DFT results

We ran r²SCAN+SOC on a (100) slab of SnPd2Pt2 (space group C2/m) (thickness t = 9.4 Å) (remark: doubtful: it includes the strain energy of another functional's geometry) and found that its surface energy is 1.47 J/m².
When a (010) film of Ag5Cu (about 8 Å thick ({11-20} on the underlying hexagonal axes), with Cd for the outermost Ag) is calculated with BEEF-vdW, the work function is 4.10 eV.
When the (010) surface of AuAl (space group Pnma) (8.8 Å film) is calculated with PET-OMAD-S (machine-learned potential), the surface energy is 1.24 J/m².
When Rb_Ra in SnZrRa2O6 (space group Fm-3m) (1 of 8 replaced) is calculated with RS-DDH (remark: doubtful), the net spin moment of the cell is 1 μB.
When Nb substituting for Ti in TiCoPtAl (space group I-4m2) (1 in 8) is calculated with PBEsol, the substitution energy is 1.19 eV.
We ran HLE17 on H_O (3-fold site) in magnesium orthovanadate (Mg3V2O8) (space group R-3m) (1 of 32 replaced) and found that its net spin moment of the cell is 0.999 μB and its largest spin moment on one atom is 1.064 μB.
We ran r²SCAN on neutral Vac_Hf in Mn4VHf (space group F-43m) (24 atoms per supercell) (remark: doubtful) and found that its mean outward shift of the defect site's first shell of neighbours is -0.062 Å and its largest shift of a host atom is 0.076 Å.
We ran HSE06 on a neutral Zn vacancy in ZnCo2O4 (space group Fd-3m) (28-atom cell) and found that its calculated widest gap near the Fermi level is 1.675 eV, its calculated gap between filled and empty levels is 0.582 eV, its net spin moment of the cell is 2 μB and its largest spin moment on one atom is 0.275 μB. Measurements on ZnCo2O4 (Fd-3m) find an optical gap of 2.26 eV (film, optical transmission).
When the (11-20) surface of MgZnSSe (space group R3m) (4.0 Å film) is calculated with PBEsol, the surface energy is 0.44 J/m².
We ran PBEsol on Al4CuRu4Nb (space group Amm2) and found that its elastic Debye temperature is 489.0 K.
When a (110) slab of Al4Ga2Ba (space group Cmmm) (thickness t = 8.6 Å) is calculated with HSE06 (remark: doubtful: it includes the strain energy of another functional's geometry), the surface energy is 0.66 J/m².
When Co substituting for Pd (next to 3 Ag, 6 Pd and 5 Sc) in Sc3Pd4Ag (space group R-3m) (1 in 16) is calculated with WC (remark: doubtful: it includes the strain energy of another functional's geometry), the substitution energy is 1.44 eV.
When SnAuNi4 (space group C2/m) is calculated with BEEF-vdW, the density of states within about 0.4 eV of the Fermi level is 1.197 states/eV per atom.
When neutral C_N (next to 5 Nb and 1 Ta) in Nb4Ta2CN5 (space group C2/m) (36 atoms per supercell) is calculated with PBEsol, the density of states within about 0.4 eV of the Fermi level is 0.297 states/eV per atom.
When Pd substituting for Au (next to 4 Al and 9 Au) in Au7Al5 (space group C2/m) (1 in 21) is calculated with HSE06, the substitution energy is -1.18 eV.
We ran HSE06 on a (100) slab of AgLuTe2 (space group P-42_1m) (thickness t = 3.4 Å) and found that its ionization energy is 5.57 eV.
When neutral V_Zr in a sheet of ordered Hf0.5Zr0.5S2 (24 atoms per supercell) is calculated with r²SCAN, the electron affinity is 5.16 eV.
We ran r²SCAN+rVV10 on ReMoW2S8 (space group Imm2) and found that its lattice constant a is 3.163 Å, its lattice constant b is 24.88 Å and its lattice constant c is 5.506 Å.
When Pt_Ag (site 1 of 2) in Ag2SiS3 (space group Cc) (1 of 12 replaced) is calculated with HSE12 (remark: doubtful), the calculated widest gap near the Fermi level is 1.637 eV.
We ran vdW-DF2 on the (11-20) surface of K3Na3Bi2 (space group P3m1) (14.1 Å film) (remark: doubtful) and found that its work function is 3.09 eV.
We ran HSE06 on cubic nickelous oxide (remark: not the ground state) and found that its largest spin moment on one atom is 1.741 μB. Experiment gives it an ordered moment of 2 μB (for Ni, bulk).
When Fe5Ge3 (space group Im-3m) is calculated with LDA (remark: doubtful: it includes the strain energy of another functional's geometry), the formation energy is -0.10 eV per atom.
We ran PBEsol on a (10-10) film of Rh2Cr (ca. 12 Å thick, outermost rhodium exchanged for platinum) and found that its work function is 5.02 eV.
We ran PET-MAD-S 1.6 (machine-learned potential) on neutral Mo_Ti in MoTiSe4 (space group Cm) (36-atom host supercell, chemical potentials taken from the elemental phases) (remark: doubtful: it includes the strain energy of another functional's geometry) and found that its formation energy is 0.83 eV.